Computed values

Compound	Symmetry	System	Method	Remark	Atomic volume [Å³ per atom]	experimental value
CsW2N6	Fd-3m	at 10 GPa	GGA-PBE	-	15.5	-
Ti2NbN3	Immm	-2% biaxial strain in the (100) plane	GGA-PBE	-	9.8	-
FeNiP2Br2	Pm	at p = 6 GPa	r²SCAN	-	16.3	-
Mo3ReS8	P-6m2	uniaxially strained by -4.5% along [1-100]	GFN1-xTB (tight binding)	doubtful: it relaxed to a cell whose proportions differ from the given one's by over 8%	17.3	-
TaMo2CrN4	P3m1	at p = 3 GPa	r²SCAN	doubtful	9.7	-
ScInN2	P-6m2	uniaxially strained by +2.4% along [0001]	PET-OMat-S (machine-learned potential)	-	14.6	-
cubic TiS2	Fd-3m	-	MACE-MPA-0 (machine-learned potential)	-	20.1	TiS2 (C2/m): volume 39.12 Å³/atom (diffraction)
Heusler MgNi2In	-	-	AM05	-	14.2	-
Fe2Co3Pt3	P-4m2	-	GGA-PBE	-	13.1	-
Li4ZrCO6	C2	at p = 16 GPa	GGA-PBEsol	-	8.9	-
2H-carborundum	P6_3mc	from an initial WZ structure	non-SCC DFTB (tight binding)	-	10.6	volume 10.34 Å³/atom (diffraction)
Si3C2Ge	P3m1	at 8 GPa	LDA	-	12.5	-
Cs2SeBr6	Fm-3m	-	PET-OMat-S (machine-learned potential)	-	38.6	-
CdHgS2	P3m1	uniaxially strained by -1% along [11-20]	LDA	-	24.3	-
Hf3ZrO8	Amm2	(001) in-plane biaxial strain of +0.8%	MACE-MPA-0+D3(BJ) (machine-learned potential)	-	11.3	-
O3-type sodium cobalt oxide	-	-	WC	-	9.4	-
Pb8S3Se5	Pm	-	MACE-MPA-0 (machine-learned potential)	-	29.2	-
indium(II) sulfide	C2/m	-	vdW-DF-cx	-	22.7	InS (Pnnm): volume 23.29 Å³/atom (diffraction)
In2GaAlSb4	P-4m2	+1% uniaxial strain along [001]	GGA-PBEsol	-	31.7	-
MgGeN2	P3m1	-	MACE-MPA-0 (machine-learned potential)	-	12.5	-
Ca2Br3Cl	Pm	uniaxially strained by +1.2% along [001]	MACE-MPA-0 (machine-learned potential)	-	32.9	-
PbZnS2	R-3m	at p = 6 GPa	GGA-PBE	-	19.8	-
gold monosulfide	P6_3mc	-	SCAN	-	21.2	-
Cu2CdSnO4	I4mm	-	SevenNet-0 (machine-learned potential)	-	12.6	-